First-principles data

Formula  Space group  System  Functional  Remark  Result  measured
tetragonal SrMgAg₅  I4̄m2  biaxially strained by +0.5% in the (001) plane  PET-MAD-S 1.6 (machine-learned potential)  -  cell volume per atom 20.9 Å3/atom  -
tetragonal MgHf₄N₅  I4/m  +1.5% uniaxial strain parallel to [001]  MS0  -  calculated bandgap 0.00 eV  -
rhombohedral MgZnO₂  R3̄m  -  PBEsol  without LO-TO splitting  top zone-centre optical mode 535 cm-1  -
monoclinic Ga₂AlB₂As₅  Cm  -  MACE-MPA-0 (machine-learned potential)  -  energy difference ΔE with respect to the Cm arrangement having 42% dissimilar-atom pairs -2.796 meV/atom  -
orthorhombic Ru₃Rh₄Co  Amm2  -  r²SCAN  -  magnetic moment 0.36 μB per atom  -
tetragonal Ca₂MnO₄  I4/mmm  -  r²SCAN  not the ground state  maximum local spin moment 2.507 Bohr magnetons  ordered moment 2 μB (tetragonal, for Mn, 4.2 K)
orthorhombic CTe₂  Pbcn  pressurized to 0.5 GPa  PBEsol0  -  calculated minimum direct band gap 1.902 eV  -
kesterite-type Cu₂ZnGeS₄  -  -2% uniaxial strain parallel to [110]  PBEsol  -  median optical excitation energy 4.004 eV; strain energy E_s 2.410 meV/atom; uniaxial stress σ (positive in tension) -2.039 GPa  -
orthorhombic Cs₄Au₂PSb  Amm2  -  HSE06  -  bulk elastic modulus 15 GPa  -
Sn3Ge3Se5Te  P4mm  -  HSE06  -  calculated bandgap 0.38 eV  -
Gd2S3-type Y₂O₃  -  -1% uniaxial strain parallel to [010]  PBEsol  -  strain energy E_s 1.259 meV/atom; uniaxial stress σ (positive in tension) -3.070 GPa  -
monoclinic Sn₆Ge₇Pb₃  Pm  pressurized to 2 GPa  r2SCAN+rVV10  -  density of electronic states g(E) within roughly 0.4 eV on either side of the Fermi level 0.179 states/eV per atom  -
stannite Cu₂HgGeS₄  -  -  PBEsol+SOC  -  cell volume per atom 19.4 Å3/atom  volume 19.84 Å³/atom (diffraction)
rhombohedral LiSc₂BiO₆  R3  biaxially strained by -0.75% in the (0001) plane  PBEsol  -  calculated minimum direct band gap 2.325 eV  -
triclinic C₆H₈I₄Hg₂N₂  P1̄  pressurized to 8 GPa  r2SCAN+D3(BJ)  -  cell volume per atom 13.2 Å3/atom  -
Ta3W  Immm  +3.6% shear strain between [100] and [010]  r²SCAN  -  ⟨d_NN⟩ 2.765 Å; shortest bond length from W to its first coordination sphere 2.760 Å; d_max from W to its first coordination shell 2.877 Å  -
L12 UTl₃  -  -  PBEsol+U  -  cell volume per atom 25.2 Å3/atom  volume 25.76 Å³/atom (diffraction)
Ru2Co5Ni  I4/mmm  -  PET-OMat-S (machine-learned potential)  -  bulk elastic modulus 147 GPa  -
rhombohedral LiHoO₂  R3̄m  -  PBEsol  -  bulk elastic modulus 90 GPa  -
Y4SiGeTe2  Imma  Imma order with 46% unlike pairs  PET-OMAD-S (machine-learned potential)  -  ΔE relative to the P2/m configuration 2.001 meV/atom  -
rhombohedral ZnCl₂  R3̄m  -  optB88-vdW  -  modulus of rigidity (Hill average) 12.13 GPa; Hill-averaged Young's modulus 31.62 GPa; elastic stiffness coefficient c11 78.32 GPa; elastic stiffness coefficient c12 24.31 GPa; elastic stiffness coefficient c13 9.98 GPa  -
Ag3Zn  Pm-3m  on the lattice of Ag3Hg  PBEsol  -  lowest Γ-point phonon frequency excluding acoustic modes (imaginary reported as negative) 80.31 cm-1  -
hexagonal MnSe  P6₃/mmc  -  LDA  not the ground state  cell volume per atom 15.4 Å3/atom  MnSe (P63mc): volume 24.70 Å³/atom (diffraction)
triclinic Cd₂Zn₃Te₂O₃  P1  -  DD-r2SCANH  -  calculated bandgap 1.10 eV  -
orthorhombic TlInCdGeS₄  I222  -  r²SCAN  -  electron band mass 0.41 m0  -
orthorhombic TiTaRe₃  Fmm2  -  MACE-MPA-0 (machine-learned potential)  -  modulus of rigidity (Hill average) 93.44 GPa; Hill-averaged Young's modulus 253.8 GPa; Poisson's ratio (Hill) 0.358; v_L (polycrystal) 5.031 km/s; v_t (polycrystal) 2.364 km/s; elastic Debye temperature θ_D 316.8 K  -
orthorhombic MnTe₂  Cmce  biaxially strained by +0.8% in the (001) plane  rev-vdW-DF2  -  strain energy E_s 0.423 meV/atom; mean in-plane stress (negative in compression) 0.346 GPa  -
Mg3La4Sn  R-3m  on the lattice of Mg3Y4Sn  LDA  -  density of electronic states g(E) within roughly 0.2 eV on either side of the Fermi level 0.867 states/eV per atom  -
hexagonal Ta₄Nb₃  P6/mmm  keeping the Ta₄V₃ lattice  HSE06  -  bulk elastic modulus 309 GPa  -
trigonal Fr₂ZrH₆  P3̄m1  -  HSE06  -  elastic stiffness coefficient c33 13.74 GPa; elastic stiffness coefficient c44 7.23 GPa; Poisson's ratio (Hill) 0.240; v_L (polycrystal) 2.107 km/s; v_t (polycrystal) 1.232 km/s; elastic Debye temperature θ_D 146.0 K  -
Cd2HgS2Te  Imm2  -  Stillinger-Weber (force field)  without LO-TO splitting  top zone-centre optical mode 363 cm-1  -
tetragonal SrMg₂SnGe  I4mm  -  PBEsol  doubtful: the average over energy may be far from the value at the Fermi level itself, and can even change the other way  density of electronic states g(E) within roughly 0.4 eV on either side of the Fermi level 0.364 states/eV per atom  -